First-principles data

Calculations on Mg2Cd5STe6 (Cm) with vdW-DF-cx (remark: doubtful: it includes the strain energy of another functional's geometry) yield a formation energy of -0.5 eV per atom.
Calculations on TiMnFePt (Pmmm) (+2.4% uniaxial strain along [001]) with DFT (PBEsol) yield a longest distance from Fe to its first shell of neighbours of 2.826 Å and a mean transverse strain of -0.806 %.
With DFT (r2SCAN), we obtain for HfNb$_{2}$P (Cmcm, No. 63) (pressurized to 15 GPa) a volume of 16 Å³ per atom.
With DFT (PBEsol), we obtain for La$_{2}$AuCdSi$_{2}$ (P$\bar{6}$m2, No. 187) a density of states within about 0.2 eV of the Fermi level of 0.853 states/eV per atom.
Calculations on CaLaGaSi (Amm2, No. 38) with DFT (PBEsol) yield a formation energy of -0.6 eV per atom.
With DFT (r2SCAN), we obtain for VNi (P4/mmm, No. 123) (-1% strain applied along the [001] axis) a mean transverse strain of 0.317 %.
Calculations on Ti$_{5}$Co$_{2}$ (C2/c, No. 15) (pressurized to 15 GPa) with HSEsol yield a calculated band gap of 0.0 eV.
With rVV10, we obtain for COTe (R3m, No. 160) (pressurized to 2 GPa) a calculated band gap of 2.0 eV.
With MACE-MPA-0 (machine-learned potential), we obtain for double perovskite Ba2NiMoO6 (Fm-3m) a volume of 14 Å³ per atom. Measurements on Ba2NiMoO6 (Fm-3m) find a volume of 13.03 Å³/atom (diffraction).
With DFT (r2SCAN), we obtain for Nb$_{10}$Sn$_{7}$ (P$\bar{3}$1m, No. 162) a bulk modulus of 154 GPa.
With DFT (PBEsol), we obtain for La$_{2}$Ni$_{2}$SnSiP$_{2}$ (P4mm, No. 99) a lowest optical phonon at the zone centre (negative if imaginary) of 54.37 cm⁻¹.
Calculations on Ni$_{6}$CuGe (P$\bar{6}$m2, No. 187) with MACE-MPA-0 (machine-learned potential) yield a shear modulus (Hill average) of 63.36 GPa, a Young's modulus (Hill average) of 169.4 GPa, an elastic constant C11 of 269.5 GPa, an elastic constant C12 of 143.7 GPa, an elastic constant C13 of 105.7 GPa and an elastic constant C33 of 308.5 GPa.